1. Ba8La15LuO32 [R-3m]: hybrid DFT (HSE06) volume 20.2 Å³ per atom
2. Zr5RuSb2 [I4/mcm], N_i defect: DFT (r2SCAN) N binding energy (one added atom) 2.72 eV, volume change on inserting one N atom 11.1 Å^3, change in total magnetization of the cell upon insertion of one N atom 0.00 μB
3. zinc-blende aluminium nitride: DFT (r2SCAN) volume 10.4 Å³ per atom [expt.: AlN (P63mc): volume 10.43 Å³/atom (diffraction)]
4. HfGeO4 [I41/a], carriers: electrons: hybrid DFT (HSE06) m_e* (HSE06, lightest direction) 0.65 m_e, effective mass m* of electrons along the axis of largest mass from the HSE06 hybrid functional 2.11 m_e, assured electron density-of-states effective mass (HSE06) 2.44 m_e, electron complexity factor (HSE06) 4.9, assured Fermi surface complexity factor for electrons from HSE06 4.9, smallest HSE06 direct gap between the first and second conduction bands near the band edge 0.61 eV